Compound & Symmetry & System & lab value & Method & Remark & Work function [eV] \\
\hline
VCsAs$_{2}$Te$_{7}$ & C2 & (100) surface plane, 10.6 Å thin film & - & PBE & - & 4.42 \\
TiZrHfN$_{3}$ & Imm2 & (010) surface plane, 8.9 Å thin film & - & PBE & - & 2.10 \\
InSb (indium antimonide) & Pmmn & (010) surface plane, 15.2 Å thin film & InSb (F-43m): work function 4.62 eV & PBE & - & 4.26 \\
Ag (silver) & - & thin (0001)-oriented layer, ca. 14 Å thick, outermost silver exchanged for titanium & - & PBE+rVV10L & - & 4.50 \\
rhombohedral graphite (C) & R-3m & sheet, 3 layers & C (graphene, P63/mmc): work function 4.39 eV (monolayer, threshold X-PEEM) & rVV10 & - & 4.32 \\
NiIrGe$_{2}$ & Pmn2$_{1}$ & (100) surface plane, 7.3 Å thin film & - & r2SCAN & - & 4.76 \\
Ru$_{2}$YSi$_{2}$ & I4/mmm & (100) surface plane, 8.3 Å thin film & - & r2SCAN+rVV10 & - & 4.52 \\
C49 titanium disilicide & - & (001) surface plane, 7.1 Å thin film & TiSi2 (Fddd): work function 3.95 eV & rVV10 & - & 4.59 \\
C40 TaSi2 & P6422 & (0001) surface, 13.1 Å film & TaSi2 (P6222): work function 4.71 eV (298 K) & vdW-DF2 & - & 4.18 \\
rock-salt zirconium nitride & Fm$\bar{3}$m & (001) surface plane, 11.5 Å thin film & ZrN (Fm-3m): work function 3.9 eV & LDA & - & 2.57 \\
rock-salt lutetium bismuthide & - & (001) surface plane, 15.3 Å thin film & - & r2SCAN & - & 4.01 \\
B$_{2}$CTe & P3m1 & 2D sheet, N = 2 layers & - & MS2 & doubtful & 3.11 \\
TiIrSi2 & Pmc21 & (010) surface, 4.6 Å film & - & optB88-vdW & - & 5.01 \\
MoTaSe$_{4}$ & - & 2D sheet & - & PBEsol & - & 5.47 \\
SnTaSe$_{4}$ & P2/m & 2D sheet, N = 2 layers & - & r2SCAN & - & 5.42 \\
ordered W$_{0.5}$Mo$_{0.5}$Te$_{2}$ & - & 2D sheet & - & MS2 & - & 4.55 \\
WMo2CrN4 & P-3m1 & (11-20) surface, 5.6 Å film & - & LDA & doubtful & 4.58 \\
GaTlSeTe & R3m & 2D sheet, 1 layer thick & - & PBE+D3(BJ) & doubtful & 4.74 \\
rutile-type tungsten dioxide & - & (100) surface plane, 12.5 Å thin film & WO2 (P21/c): work function 4.95 eV & PW91 & - & 6.00 \\
SnTiS$_{4}$ & - & thin (110)-oriented layer, ca. 8 Å thick, in the ordered crystal's own setting, outermost S sites occupied by Te & - & PBEsol & - & 5.44 \\
Ni$_{2}$LaGe$_{2}$ & I4/mmm & (100) surface plane, 4.2 Å thin film & - & PBEsol & - & 3.95 \\
CuAl$_{2}$ & C2/m & (001) surface plane, 18.0 Å thin film & - & PBE & - & 4.13 \\
Te (tellurium) & - & thin (0001)-oriented layer, ca. 12 Å thick, outermost tellurium exchanged for sulfur & - & PW91 & doubtful & 6.24 \\
NbP (niobium phosphide) & I4$_{1}$md & (110) surface plane, 10.6 Å thin film & - & WC & - & 3.90 \\
gray antimony (Sb) & - & (10$\bar{1}$1) surface plane, 14.4 Å thin film & Sb (rhombohedral, R-3m): work function 4.6 eV & PBE+D3(BJ) & - & 4.43 \\
delafossite copper indium oxide & - & (10$\bar{1}$0) surface plane, 5.7 Å thin film & - & PBE & - & 5.49 \\
SnP (tin monophosphide) & - & thin (100)-oriented layer, thickness t ≈ 12 Å & - & WC & - & 4.71 \\
MgCdZn2O4 & Amm2 & (010) surface, 3.9 Å film & - & r2SCAN & - & 5.79 \\
WGeSi & - & thin (010)-oriented layer, t$_{film}$ ≈ 8 Å, surface ∥ parent {001}_tet, Pd replacing the outermost Ge & - & PBE & - & 4.42 \\
VTiGe$_{2}$Si$_{2}$ & C2 & (100) surface plane, 8.3 Å thin film & - & r2SCAN & - & 4.31 \\
RuRh & R-3m & (11-20) surface, 5.3 Å film & - & PBEsol & - & 4.79 \\
FeCo & - & thin (110)-oriented layer, ca. 10 Å thick, outermost iron exchanged for palladium & - & PBEsol & - & 5.10 \\